{"formula": "wurtzite-derived Zn3WN4", "xc": "r2SCAN+rVV10", "formation energy [eV atom⁻¹]": -0.45}
{"formula": "KLiSe", "sg": "P4/nmm", "case": "no spin", "xc": "DFT (r2SCAN)", "volume per atom [Å^3/atom]": 24.4, "observed": "KLiSe (P4/nmm): volume = 24.62 Å³/atom (diffraction)"}
{"formula": "trigonal Fe2Co3Ge", "sg": "No. 164", "xc": "DFT (r2SCAN)", "largest local moment [μ_B]": 3.13, "net magnetization [T]": 1.84, "magnitude of the spin polarization at the Fermi level [%]": 69, "energetic preference for ferromagnetism over the lowest-lying alternative ordering [meV per magnetic atom]": 99}
{"formula": "tetragonal Y6In3O2", "sg": "No. 139", "case": "(001)-oriented surface", "xc": "r2SCAN+rVV10", "work function [eV]": 3.23}
{"formula": "monoclinic Sr2Cd2Bi3", "sg": "No. 12", "xc": "r2SCAN+rVV10", "volume per atom [Å^3/atom]": 32.6}
{"formula": "monoclinic La2O2(O2)", "sg": "No. 12", "xc": "hybrid DFT (HSE06)", "formation energy [eV atom⁻¹]": -2.99}
{"formula": "monoclinic Dy2Rh3Si5", "sg": "No. 15", "case": "(20-1)-oriented surface", "xc": "DFT (r2SCAN)", "specific surface energy [J/m²]": 1.48}
{"formula": "monoclinic MnZn13", "sg": "No. 12", "case": "(20-1)-oriented surface", "xc": "DFT (r2SCAN)", "specific surface energy [J/m²]": 0.75}